First-principles data

Bi₂La₂PSbY₂ (space group P2/m, no. 10), biaxially strained by +1.2% in the (100) plane
functional: HSE
computed energy gap: 0.00 eV

Al₂AsInP₂ (space group Imm2, no. 44)
functional: PBE0-1/3
computed energy gap: 3.16 eV

MgZrN2 (space group R-3m)
functional: DD-RSH-CAM
computed energy gap: 2.32 eV

LaNa₂S₃ScSe (space group Pm, no. 6), biaxially strained by +2% in the (010) plane
functional: optB86b-vdW
computed energy gap: 1.84 eV

BeCdS₄Zn₂ (space group R3m, no. 160), biaxially strained by -1.5% in the (0001) plane
functional: HSE
computed energy gap: 2.77 eV

Al₂O₃S₃Si₂ (space group P1, no. 1)
functional: r²SCAN
computed energy gap: 2.88 eV

CuLaS₂ (space group P3m1, no. 156), under +1.5% shear between [0001] and [11̄00]
functional: HISS
computed energy gap: 3.10 eV

Rh2O3(II)-type Ga₂O₃, +2% (100) biaxial strain, out-of-plane dimension fixed
functional: HSE
computed energy gap: 3.89 eV
experimental value: unstrained Ga2O3 (β): band gap = 4.6 eV (bulk sample, REELS)

Hg3ZnSe4 (space group R3m)
functional: GGA-PBEsol
computed energy gap: 0.00 eV

B₄P₃Sb (space group Amm2, no. 38)
functional: HSE
computed energy gap: 1.05 eV

Mg2SSe (space group I-42d), -3% biaxial strain in the (001) plane, other dimensions held
functional: GGA-PBEsol
computed energy gap: 3.14 eV

Zr3W (space group Immm)
functional: vdW-DF-C09
computed energy gap: 0.00 eV

CGe₂Si₃ (space group I4̄m2, no. 119)
functional: HSE12s
computed energy gap: 0.00 eV

FGaMoO₄ (space group P4/nmm, no. 129), at 8 gigapascals
functional: GW (G₀W₀@HSE06)
computed energy gap: 5.97 eV

AgBS₂ (space group I4̄2d, no. 122)
functional: r²SCAN
computed energy gap: 2.34 eV

GeSiS2Se2 (space group C2)
functional: GGA-PBEsol
computed energy gap: 1.62 eV

Ba₂S₃Se₅Sr₂Ti₂ (space group P1, no. 1)
functional: HSE
computed energy gap: 2.93 eV

B2 FeSi, at 6 gigapascals
functional: HSE
computed energy gap: 0.00 eV
experimental value: FeSi (cubic B20, P213) at ambient pressure: band gap = 0.07 eV (single crystal, 10 K, infrared reflectivity with Kramers-Kronig analysis)

AuBO₂ (space group Cc, no. 9), fixed AgBO₂ cell
functional: mBJ
computed energy gap: 1.25 eV

YSbV2O8 (space group I-4m2)
functional: DD-r2SCANH+SOC
computed energy gap: 3.79 eV

Al₄Ge₄ScY₃ (space group Cm, no. 8)
functional: N12
computed energy gap: 0.00 eV

Zr3Ag2PdAl3 (space group P-62m)
functional: HSEsol
computed energy gap: 0.00 eV

Cu₃MgTi₂ (space group P4/mmm, no. 123)
functional: LDA
computed energy gap: 0.00 eV

Cl₂FOP (space group P2₁/c, no. 14), at 8 gigapascals
functional: GW (G₀W₀@HSE06)
computed energy gap: 9.24 eV